Simulation summary

Formula	Space group	System	Functional	Result	observed
cubic LaH2	-	biaxially strained by +1% in the (001) plane	GGA-PBEsol	resistivity times mean free path, ρλ (in the basal plane) 17.11 10⁻¹⁶ Ω m²; resistivity times mean free path, ρλ (along c) 16.33 10⁻¹⁶ Ω m²; energy relative to the unstrained cell 0.679 meV/atom; mean in-plane stress, positive in tension 0.771 GPa	-
wurtzite InN	P63mc	-	SevenNet-0 (machine-learned potential)	volume 16.1 Å³/atom	volume = 15.39 Å³/atom (diffraction)
diamond (C)	-	-	GW (G₀W₀@PBE)	computed band gap 5.49 eV	band gap = 5.4 eV (diamond, 298 K)
Ca2PdO3	Immm	-	LAK	computed smallest direct gap 1.081 eV	-